First-principles data

* BaFeF4 [Cmc21]: PBE+U volume 16.0 Å³ per atom; vs expt.: volume 15.33 Å³/atom (diffraction)
* rutile vanadium dioxide, under biaxial strain of -2.4% in the (001) plane: DFT (PBE) volume 9.7 Å³ per atom; vs expt.: unstrained VO2 (P42/mnm): volume 9.77 Å³/atom (diffraction)
* In5AlSb6 [Cm], +0.75% uniaxial strain along [010]: PET-OMat-S (machine-learned potential) volume 35.5 Å³ per atom
* β-Sn3N4 [P63/m]: PBE+D3(BJ) volume 16.9 Å³ per atom
* tetragonal Si₃C [P4̄m2]: r2SCAN meta-GGA volume 14.7 Å³ per atom
* tetragonal La₂MoSbTe₂ [P4̄m2]: MACE-MPA-0 (machine-learned potential) volume 30.1 Å³ per atom
* rhombohedral Mo₆AgS₈ [R3̄], +0.75% uniaxial strain parallel to [11̄00]: PET-MAD-S 1.6 (machine-learned potential) volume 18.7 Å³ per atom
* trigonal ScGe₂SbTe₅ [P3m1]: rev-vdW-DF2 volume 29.1 Å³ per atom
* orthorhombic NiCuAl [Pmmm]: MACE-MPA-0 (machine-learned potential) volume 14.8 Å³ per atom
* 1T-platinum disulfide [P3̄m1]: DFT-LDA volume 16.5 Å³ per atom; vs expt.: volume 18.26 Å³/atom (diffraction)
* tetragonal NbZrCN [P4/mmm], -1% uniaxial strain parallel to [100]: DFT (PBEsol) volume 11.3 Å³ per atom
* CuZn2GaSe4 [R3m], -1% biaxial strain in the (0001) plane: DFT-LDA volume 21.5 Å³ per atom
* orthorhombic ordered Ta₀.₅Nb₀.₅WSe₄ [Pmm2], under biaxial strain of +0.8% in the (010) plane: rev-vdW-DF2 volume 21.6 Å³ per atom
* tetragonal zinc selenide (ZnSe) [P4/nmm], under biaxial strain of -1.5% in the (001) plane: revPBE+D3(BJ) volume 20.3 Å³ per atom; vs expt.: unstrained ZnSe (F-43m): volume 22.55 Å³/atom (diffraction)
* orthorhombic Hf₂ZrV [Imm2], under biaxial strain of +0.5% in the (001) plane: PET-OMat-S (machine-learned potential) volume 20.6 Å³ per atom
* orthorhombic hafnium silicate (HfSiO₄) [Cmmm], under biaxial strain of -2.4% in the (100) plane: DFT (PBE) volume 10.0 Å³ per atom; vs expt.: unstrained HfSiO4 (I41/amd): volume 10.73 Å³/atom (diffraction)
* tetragonal SnCdO₂ [P4mm]: rVV10 volume 18.0 Å³ per atom
* orthorhombic MnPdF₄ [Cmmm], without spin polarization: DFT (PBEsol) volume 12.8 Å³ per atom
* monoclinic ordered Ga₁.₅Al₀.₅O₃ [Cm], -3.6% uniaxial strain parallel to [010]: GFN1-xTB (tight binding) volume 11.0 Å³ per atom
* monoclinic ordered AlSe₀.₇₅S₀.₂₅ [Cm]: PET-OMat-S+D3(BJ) (machine-learned potential) volume 23.7 Å³ per atom
* rhombohedral BiPd [R3̄m]: MACE-MPA-0 (machine-learned potential) volume 23.0 Å³ per atom; vs expt.: BiPd (P63/mmc): volume 22.04 Å³/atom (diffraction)
* monoclinic NiAl₄ [C2/m], 15 GPa: MS2 volume 12.9 Å³ per atom
* Ge3Si3N8 [R3], -1% biaxial strain in the (10-10) plane: PET-OMat-S (machine-learned potential) volume 10.5 Å³ per atom
* baddeleyite-type hafnia, 6 GPa: DFT (PBE) volume 11.4 Å³ per atom; vs expt.: HfO2 (P21/c) at ambient pressure: volume 11.53 Å³/atom (diffraction)